Calculations on FeCoPdIr (Pmmm) with SevenNet-0 (machine-learned potential) yield a lowest optical phonon at the zone centre (negative if imaginary) of 79.65 cm⁻¹.
With PBE, we obtain for Fe₂Ni₃ (P3̄m1) (-1.5% biaxial strain in the (0001) plane) a strain normal to the (0001) plane of 0.820 %.
Calculations on Hg₆S₃Se₂Te (Cm) with Stillinger-Weber (force field) yield a lowest optical phonon at the zone centre (negative if imaginary) of 41.54 cm⁻¹.
Calculations on HfV₄Bi₉ (P4/n) with PBE yield a formation energy of 0.23 eV/atom.
With r2SCAN, we obtain for ScInN₂ (R3̄m) (at 2 GPa) a lowest optical phonon at the zone centre (negative if imaginary) of 142.0 cm⁻¹, a mean electronic relative permittivity of 8.072, a long-wavelength refractive index (mean over directions) of 2.841 and a birefringence (extraordinary less ordinary index) of -0.075.
Calculations on eta2-AlCu with revTPSS yield a density of states within about 0.2 eV of the Fermi level of 0.209 states/eV per atom.
Calculations on orthorhombic perovskite NaTaO₃ (Pnma) with PBE (remark: without LO-TO splitting) yield a highest zone-center phonon of 915 cm-1.
With PBE+D3(BJ), we obtain for HfTiSe₄ (C2/m) (-1.5% biaxial strain in the (001) plane) a density of states within about 0.2 eV of the Fermi level of 0.214 states/eV per atom, an energy relative to the unstrained cell of 2.712 meV/atom and a mean in-plane stress, positive in tension of -1.241 GPa.
Calculations on AuIn₃ (P6₃/mmc) with PBE (remark: doubtful: it includes the strain energy of another functional's geometry) yield an energy relative to the C2/m structure of 48.13 meV/atom.
With PBE+U, we obtain for Ba₃MnV₂O₉ (P6₃/mmc) a lattice constant a of 5.817 Å and a lattice constant c of 14.14 Å.
When unstrained HfMn6Sn6 (P6/mmm) is measured, the ordered moment is 2.18 μB (powder, for Mn, 2 K, neutron diffraction). Calculations on HfMn6Sn6 (P6/mmm) (+1.5% biaxial strain in the (0001) plane) with WC yield a density of states within about 0.4 eV of the Fermi level of 0.584 states/eV per atom, a spin polarisation near the Fermi level of -4.44 % and a largest spin moment on one atom of 2.380 μB.
With LDA, we obtain for Zn₄STe₂Se (Pmm2) a computed smallest direct gap of 0.919 eV.
Calculations on W₂Mo₂Se₇Te (P3m1) with LDA yield a hole mass (harmonic mean over directions) of 1.234 m_e.
With LDA, we obtain for ScVZn2 (P4/mmm) (+3.6% shear strain between [100] and [001]) a magnetic moment of 0.25 μB/atom.
Calculations on LiNbO3-type MnSnO₃ (at 2.5 GPa) with PBEsol yield a lattice constant a of 5.363 Å, a lattice constant c of 13.98 Å, a density of 6.339 g/cm³, a mean distance to the nearest neighbour of 2.053 Å and a mean distance from the Sn site to its 6 nearest neighbours of 2.086 Å.
Calculations on hcp Au (P63/mmc) (+1.8% shear strain between [1-100] and [0001]) with PBE yield a density of states within about 0.2 eV of the Fermi level of 0.310 states/eV per atom, a mean Fermi velocity of 12.76 10⁵ m/s, an energy relative to the unstrained cell of 0.450 meV/atom and a shear stress of 0.450 GPa.
Calculations on LuAlO₃ (R3̄c) with mBJ yield a computed smallest direct gap of 7.027 eV.
Calculations on Sn₂GeTe₃ (P3̄m1) (-1% biaxial strain in the (0001) plane) with PBEsol yield a strain normal to the (0001) plane of 1.001 %.
With r2SCAN, we obtain for Ag5MnO4 (Pmn21) a magnetic moment of 0.40 μB/atom.
With PBEsol, we obtain for GeSi₉ (Cm) a hole mass (harmonic mean over directions) of 0.207 m_e.
With WC, we obtain for MoZrN₂ (P6̄m2) (on the lattice of HfZrN2) a density of states within about 0.2 eV of the Fermi level of 0.667 states/eV per atom.
With PBEsol, we obtain for RbLiF2 (C2/c) (-1% uniaxial strain along [100]) (remark: doubtful) a hole mass (harmonic mean over directions) of 8.059 m_e.
With SCAN, we obtain for GeTa₂C₂Sn (P3m1) a density of states within about 0.2 eV of the Fermi level of 0.486 states/eV per atom.
With PBEsol, we obtain for K₂TiF₆ (P3̄m1) (+3% shear strain between [11-20] and [1-100]) (remark: doubtful) an electron effective mass of 9.24 m_e.
With PBEsol, we obtain for TaNb3As2Bi2 (Cm) (-4.5% biaxial strain in the (010) plane) a longest distance from Ta to its first shell of neighbours of 2.840 Å and a strain normal to the (010) plane of 5.019 %.
Calculations on Al₂AsSb (P3m1) with MACE-MPA-0 (machine-learned potential) yield a volume of 26.4 Å³/atom.
Calculations on EuIr3Pb6 (Cmcm) with PBE+U yield a volume of 26.1 Å³/atom.
With PET-OMat-S (machine-learned potential), we obtain for HfNbO₄ (P4̄m2) a shear modulus (Hill average) of 69.73 GPa, a Young's modulus (Hill average) of 182.6 GPa, an elastic constant C11 of 344.5 GPa, an elastic constant C12 of 198.2 GPa, an elastic constant C13 of 51.71 GPa and an elastic constant C33 of 230.6 GPa.
Calculations on Re2SSe3 (P-3m1) with PBE+D3(BJ) yield an elastic constant C33 of 66.02 GPa, an elastic constant C44 of 21.77 GPa and a Poisson's ratio (Hill average) of 0.198.
Measurements on unstrained LiTaO3 (R3c) find a volume of 10.56 Å³/atom (diffraction). Calculations on LiTaO3 (C2/c) (-1% biaxial strain in the (100) plane) with MACE-MPA-0 (machine-learned potential) yield a volume of 12.3 Å³/atom.
Calculations on BaSrZr2O6 (Pmm2) (-2.4% uniaxial strain along [001]) with LDA yield a computed band gap of 3.16 eV.
Calculations on NbSiCSn (R3m) (at 3 GPa) with PBE yield a lattice constant a of 3.171 Å, a lattice constant c of 46.10 Å, a density of 6.249 g/cm³, a mean distance to the nearest neighbour of 2.206 Å and a mean distance from the Nb site to its first shell of neighbours of 2.942 Å.